First-principles data

formula & symmetry & case & functional & remark & result & experiment \\
\hline
cubic Fe4ScY & F-43m & -0.5% (001) biaxial strain & DFT (PBEsol) & - & net moment 0.89 μB/atom & - \\
In2TeSe & - & sheet, -2% biaxial strain in its plane & HSE06@PBE & doubtful & ionization energy 5.59 eV & - \\
orthorhombic TiHfPb2O6 & Pmm2 & - & DFT (PBE) & - & calculated band gap 2.32 eV & - \\
tetragonal WZrK2O6 & P4/mmm & pressurized to 6 GPa & DFT (r2SCAN) & - & density of states within about 0.2 eV of the Fermi level 0.090 states/eV per atom & - \\
WMoO6 & Cmcm & -4.5% biaxial strain in the (001) plane & DFT (PBEsol) & - & volume 12.9 Å³/atom & - \\
trigonal ordered Ga0.5Al0.5P & P3m1 & ordered P3m1 structure with 25% unlike-atom pairs & RPBE & - & energy of formation -0.52 eV/atom & - \\
monoclinic Al2In4B2Sb3As5 & C2 & - & hybrid DFT (HSE06) & - & calculated band gap 0.56 eV & - \\
BaHfN2 & R3m & -2.4% biaxial strain in the (0001) plane & DFT (PBEsol) & - & volume 18.7 Å³/atom & - \\
rhombohedral Al2NiB6 & R-3m & - & DFT (PBEsol) & - & volume 8.2 Å³/atom & - \\
rhombohedral Al3GaCdZnO8 & R3m & -1.5% (0001) biaxial strain & DFT (r2SCAN) & without LO-TO splitting & top optical phonon 836 cm-1 & - \\
Ca2FeO2Cl2 & I4/mmm & - & MACE-MPA-0 (machine-learned potential) & - & shear modulus (Hill average) 28.15 GPa; Young's modulus (Hill average) 75.35 GPa; elastic constant C11 128.8 GPa; elastic constant C12 83.39 GPa; elastic constant C13 47.29 GPa; elastic constant C33 102.4 GPa & - \\
monoclinic SbSeS & C2/m & - & PBE+D3(BJ) & - & mean electron mass 0.25 m_e & - \\
monoclinic SnCdLa2O6 & P2_1/c & - & DFT (PBEsol) & - & lattice constant a 8.297 Å; lattice constant b 5.698 Å; lattice constant c 5.978 Å; density 7.109 g/cm³; mean distance to the nearest neighbour 2.146 Å; β of the conventional cell 90.15 ° & - \\
B2 RuAl & Pm-3m & +1.2% uniaxial strain along [110] & DFT (PBE) & - & volume 13.6 Å³/atom & unstrained RuAl (Pm-3m): volume = 13.39 Å³/atom (diffraction) \\
AlIn3P4 & P-43m & on the lattice of AlIn3As4 & DFT (PBE) & - & mean electron mass 0.03 m_e & - \\
trigonal SnGeSi & P3m1 & under uniaxial strain of -1.2% in the [0001] direction & DFT (r2SCAN) & - & mean transverse strain 0.234 % & - \\